Calculated properties

- trigonal NbMoSe3Te (P3m1), Va_{Se}^0 (site 2 of 3), 24-atom supercell, +0.8% in-plane biaxial strain, (0001)-oriented in the ordered crystal's frame, pure-element reservoirs: PET-MAD-S 1.6 (machine-learned potential) (remark: doubtful: it includes the strain energy of another functional's geometry) ΔEf 2.93 eV
- tetragonal Mg6Zn2BN (P4/mmm), Va_{B}^0, supercell of 40 atoms: DFT (PBEsol) average DOS within approximately ±0.4 eV of the Fermi level 0.340 states/eV per atom
- rhombohedral Zn5S3Se2 (R3m), (11-20) face, 7.7-Å-thick slab: PBE+D3 ionization potential (IP) 6.07 eV
- chalcopyrite copper indium sulfide (I-42d), (110) face, 7.8-Å-thick slab: HSE06 hybrid DFT theoretical direct band gap 1.750 eV [experimental value: bulk CuInS2 (I-42d): band gap = 1.55 eV (bulk)]
- monoclinic zirconium disulfide (P21/c), (001) face, 9.3-Å-thick slab: DFT (PBEsol) ionization potential (IP) 5.37 eV [experimental value: ZrS2 (P-3m1): ionisation energy = 6.9 eV (single crystal, (001) face, photoemission threshold)]
- In4GaAlAs5P (Cm): DFT (PBE) formation enthalpy -0.28 eV per atom
- TiNbSi4 (F222), Mn substituting for Ti, 1 in 6: DFT (PBEsol) average DOS within approximately ±0.4 eV of the Fermi level 0.343 states/eV per atom, spin polarization near the Fermi level 1.69 %, total magnetic moment per cell 1.503 Bohr magnetons, maximum spin magnetic moment on a single atom 1.222 Bohr magnetons
- monoclinic ZrSnS4 (P2/m): optB86b-vdW theoretical band gap Eg 0.00 eV
- tetragonal indium (I4/mmm), (001) face, 4.6-Å-thick slab: PW91 (remark: doubtful: it includes the strain energy of another functional's geometry) specific surface energy 0.45 J/m2 [experimental value: In (I4/mmm): mean surface energy = 0.63 J/m² (generally measured just below melting point)]
- tetragonal ZnCdO2 (P4/mmm): DFT (PBE) cell volume per atom 12.1 A^3/atom
- tetragonal CsKH2F4 (I422), K_{Cs}^0, 32-atom supercell at -1.5% (001) epitaxial strain: HSE06@PBE theoretical maximum bandgap in the neighbourhood of the Fermi energy 8.708 eV, theoretical energy of the lowest unoccupied state relative to the highest occupied state 8.708 eV
- triclinic ScGaGeSiO7 (P1): optB86b-vdW (remark: doubtful: it includes the strain energy of another functional's geometry) formation enthalpy -2.59 eV per atom